First-principles data

Crystal & Symmetry & Functional & Result & observed \\
\hline
M'-YTaO4 & P2/c & HSE06 hybrid DFT & calculated direct gap E_g^dir 6.12 eV; calculated electronic band gap E_g with SOC included 5.69 eV; calculated lowest direct bandgap including spin-orbit interaction 6.11 eV & optical gap = 5.1 eV (at an unstated temperature, from absorption and luminescence, on a powder); YTaO4 (C2/c): band gap = 5.0 eV (transmittance) \\
AgPdTe3 & P-1 & r²SCAN+rVV10 & atomic volume 25.9 Å^3/atom & - \\
RbPbTbCl6 & P-31c & r²SCAN+rVV10 & atomic volume 33.7 Å^3/atom & - \\
LaSc2Pd2 & I4/mmm & r2SCAN meta-GGA & wavelength at the reflectance minimum 400 nm; dip reflectivity R_dip 30 % & - \\
Mg2Al3VS8 & R-3m & r2SCAN meta-GGA & ab-plane effective electron mass 8.0 m₀; electron m* (∥ c) 2.2 m₀ & - \\
CdNi2F6 & P4_2/mnm & r²SCAN+U & maximum sphere-projected spin moment 1.75 μ_B; stabilization energy of the best altermagnetic state over the best competing magnetic state -3.1 meV per magnetic atom & - \\
C4H6B12Cs2I12N2 & C2/m & r²SCAN+rVV10 & distance between the nearest carbon and hydrogen atoms 1.09 Å; distance between the nearest carbon and nitrogen atoms 1.15 Å; shortest B–B distance 1.78 Å; distance between the nearest boron and iodine atoms 2.17 Å; distance between the nearest cesium and nitrogen atoms 3.17 Å & - \\
LaBi3Mn8O20 & Pm & r²SCAN+U & atomic volume 11.8 Å^3/atom & - \\
Au6In2Sb & P-3m1 & r2SCAN meta-GGA & electronic DOS at the Fermi energy 0.36 per eV per atom & - \\
Sc4ZnC2Sb & P-6m2 & r2SCAN meta-GGA & atomic volume 17.5 Å^3/atom & - \\
KSrBiCl6 & P-31c & r²SCAN+rVV10 & calculated lowest direct bandgap including spin-orbit interaction 3.54 eV & - \\
NiPd2Sb6 & P-31m & r2SCAN meta-GGA & n(Ni 3d) per atom summed over filled states 8.9; occupied Ni 3d band center relative to the Fermi level -2.20 eV; n(Pd 4d) per atom summed over filled states 9.2; occupied Pd 4d band center relative to the Fermi level -3.88 eV; n(Sb 5s) per atom summed over filled states 1.7; occupied Sb 5s band center relative to the Fermi level -9.33 eV & - \\
kermesite (antimony oxysulfide) & - & r²SCAN+rVV10 & average Bader charge of Sb 1.52 e; average Bader charge of O -1.28 e; average Bader charge of S -0.87 e & - \\
Mn3CrO8 & R-3m & r²SCAN+U+rVV10 & formation enthalpy -1.79 eV atom⁻¹ & - \\
LaIrSiP & P4/nmm & r2SCAN meta-GGA & total DOS at the Fermi energy calculated with SOC 0.34 per eV per atom; spin-orbit-corrected cohesive energy E_coh 5.87 eV atom⁻¹ & - \\
ordered Cs0.6Rb0.4Br & C2/m & r²SCAN+rVV10 & atomic volume 44.2 Å^3/atom & - \\